Within DFT (PBEsol), Lu2BiAsO8 (C2, no. 5) ((001)-plane biaxial strain: +2.4%, cell clamped out of plane) (remark: doubtful) is found to have a static dielectric constant of 20.8.
Within DFT (r2SCAN), PbB2Se2S2 (C2, no. 5) is found to have a static dielectric constant of 33.9.
Within DFT (PBEsol), NaSrGaF6 (P312, no. 149) is found to have a static dielectric constant of 7.5.
Within DFT (PBEsol), Cu2ZnCdV2O8 (C2/m) (remark: doubtful: two programs disagree under PBEsol) is found to have a static dielectric constant of 15.9.
Within DFT (r2SCAN), La2ZnTiO6 (R-3, no. 148) is found to have a static dielectric constant of 68.9. Experimentally, La2ZnTiO6 (P21/c) has a static permittivity of 33.97 (polycrystal, microwave parallel-plate resonator).
Zn4Sb2IBr (I-4, no. 82) was studied in DFT (PBEsol) (remark: doubtful), where its static dielectric constant equals 15.3.
LaYTl2Te4 (P2/m, no. 10) was studied in DFT (PBEsol) (remark: doubtful), where its static dielectric constant equals 21.7.
BiSbIn2O6 (R3) was studied in DFT (PBEsol), where its static dielectric constant equals 21.8.
Na2SnF6 (P-31m) was studied in DFT (r2SCAN), where its static dielectric constant equals 4.7.
CdS (P42/mnm) (-2.4% uniaxial strain along [110]) was studied in DFT (r2SCAN), where its static dielectric constant equals 8.5. Experimentally, unstrained CdS (P63mc) has a static permittivity of 9.5 (single crystal, surface-wave substrate).
Sb2ScAlO6 (R3m, no. 160) was studied in DFT (r2SCAN), where its static dielectric constant equals 13.0.
Within DFT (r2SCAN), SrAl4O7 (C2/c, no. 15) ((001)-plane biaxial strain: +2%, cell clamped out of plane) is found to have a static dielectric constant of 7.4.
Within DFT (r2SCAN), Ca3MgAs2N6 (P1) is found to have a static dielectric constant of 10.6.
Within DFT (r2SCAN), NaMgAsO4 (I-4, no. 82) is found to have a static dielectric constant of 4.8.
Ac4N2O3 (C2/m, no. 12) was studied in DFT (r2SCAN), where its static dielectric constant equals 28.2.
Within DFT (PBEsol), α-ZnP2 (P43212, no. 96) (uniaxial [001] strain of -1.5%) is found to have a static dielectric constant of 11.1. Measurements on unstrained ZnP2 (P21/c) find a static permittivity of 9.1 (along a).
Within SOGGA11, BaSiN2 (I-42d, no. 122) ((110)-plane biaxial strain: +2.4%) is found to have a static dielectric constant of 38.4.
Within DFT (PBEsol), KCuCl2 (I-42d, no. 122) ((001)-plane biaxial strain: +0.75%) is found to have a static dielectric constant of 9.4.
Within DFT (r2SCAN), LiMgH3 (R3c, no. 161) (sheared by +2.25% between the [11-20] and [1-100] axes) is found to have a static dielectric constant of 10.1.
Within DFT (r2SCAN), CaGeTe2 (R-3m, no. 166) (at p = 4 GPa) is found to have a static dielectric constant of 41.5.
Within DFT (PBEsol), RbLi2F3 (Immm) is found to have a static dielectric constant of 8.6.
PbN3Cl (P21/m, no. 11) (uniaxial [001] strain of +0.8%) was studied in DFT (PBEsol), where its static dielectric constant equals 35.9.
CsHgInCl6 (P312, no. 149) was studied in r2SCAN+D4, where its static dielectric constant equals 7.7.
Within DFT (PBEsol), MgCdSeS (Pc, no. 7) is found to have a static dielectric constant of 10.2.